| formula | symmetry | case | theory | remark | result | experiment |
|---|---|---|---|---|---|---|
| Pt8GaCu7 | C2/m, no. 12 | dopant pair: middle | r²SCAN | doubtful: the cell, or its vacuum, may be too small for this result | E_int of the pair (< 0 for attraction) 0.026 eV | - |
| Cs2Pt3Se4 | Fmmm, no. 69 | Br substitutional on Se, sublattice concentration 1/16 | PBEsol | - | total magnetization of the cell 1 μ_B; largest single-site spin moment (m_max) 0.167 μ_B | - |
| diindium pentatelluride(II) | C2/c, no. 15 | freestanding sheet, thickness 1 layer | HSE12 | - | ionization potential (IP) 5.7 eV | - |
| TiNb2Cu | P4mm, no. 99 | - | rev-vdW-DF2 | - | mean density of states in a window of roughly ±0.4 eV centred on EF 1.014 states/eV per atom | - |
| CuBC4N4 (copper(I) tetracyanoborate) | P-43m, no. 215 | Mo substitutional on Cu, sublattice concentration 1/4 | r²SCAN | - | calculated largest Eg near the Fermi energy 1.029 eV | - |
| Mn2Co3NiAu2N | Fmm2 | - | r²SCAN | doubtful: it includes the strain energy of another functional's geometry | enthalpy of mixing ΔH_mix from the I4/mmm end members Mn2Ni4Au2N and Mn2Co4Au2N 1.136 meV per atom | - |
| (001) Pt8In surface | I4/mmm, no. 139 | 7.9 Å thick film | HSE06 | doubtful: it includes the strain energy of another functional's geometry | surface energy per unit area 1.8 J m⁻² | - |
| Pb4SSe2Te | P4/mmm | (110) surface, 6.2 Å film | r2SCAN+rVV10 | - | surface energy per unit area 0.2 J m⁻² | - |
| Sr2H3NO6 | P-62m | Ca substituting for Sr, 1 in 4 | sX-LDA | - | calculated largest Eg near the Fermi energy 4.676 eV; calculated gap between the highest occupied and lowest unoccupied levels 4.676 eV | - |
| ordered In0.6Ga0.4As | C2, no. 5 | - | MACE-MPA-0 (machine-learned potential) | without LO-TO splitting | highest-frequency Γ mode without LO–TO splitting 235 cm^-1 | In0.6Ga0.4As (alloy, F-43m): highest zone-centre phonon 255 cm⁻¹ (far-infrared reflectivity) |
| LaYFe2CGe2 | Cm, no. 8 | - | HSE06 | - | calculated band gap 0.0 eV | - |
| FrPbF3 | R3c | neutral F vacancy, 30-atom cell | LAK | - | total magnetization of the cell 1 μ_B; largest single-site spin moment (m_max) 0.223 μ_B | - |